Calculated properties

CrVO4-type thallic phosphate was studied in HSE06, where its V/N equals 13.2 Å3/atom. Measurements on TlPO4 (Cmcm) find a volume of 12.73 Å³/atom (diffraction).

Li2Cu5S5 [R3m] (no spin) was studied in r2SCAN, where its V/N equals 15.6 Å3/atom.